{"formula": "cubic titanium carbide(001) slab", "case": "thickness t = 12.9 Å", "xc": "PBEsol", "WF [eV]": 4.62, "observed": "work function = 3.8 eV ((001) face, experiment quoted from Oshima et al.)"}
{"formula": "L12 FePd₃(111) slab", "sg": "Pm3̄m", "case": "thickness t = 4.5 Å", "xc": "MEAM (force field)", "surface energy [J m-2]": 1.77}
{"formula": "L12 La₃In", "case": "neutral Va_La center, indium-rich, 32 atoms/cell", "xc": "r2SCAN", "remark": "doubtful", "formation enthalpy [eV]": 0.60}
{"formula": "Ag1 Co1 Cu1 Rh1", "sg": "P1", "xc": "MACE-MPA-0 (machine-learned potential)", "mean atomic volume [Å^3/atom]": 14.0}
{"formula": "Al4 Cu1 Pt1", "sg": "R3̄m", "case": "neutral Pt_Al center (10-fold site), 24-atom supercell, elemental reference states", "xc": "SevenNet-l3i5 (machine-learned potential)", "remark": "doubtful: a label or description may not fit the structure that was computed", "formation enthalpy [eV]": -0.29}
{"formula": "Mg2Zn2Br3Cl5", "sg": "P1", "xc": "LDA", "remark": "doubtful", "hole effective mass (harmonic mean over directions) [m₀]": 1.323}
{"formula": "zirconium", "case": "(0001) film, thickness ≈ 8 Å, Ta substituted for the outermost Zr", "xc": "PBE+SOC", "WF [eV]": 4.32}
{"formula": "LiSrAl2InP4", "sg": "P-42m", "xc": "PBEsol", "calculated density [g/cm3]": 3.073, "mean nearest-neighbour distance [angstrom]": 2.458, "unit cell dimension a [angstrom]": 5.821, "unit cell dimension c [angstrom]": 6.176, "average distance from In to its 4 nearest neighbors [angstrom]": 2.652, "average distance from Al to its 4 nearest neighbors [angstrom]": 2.440}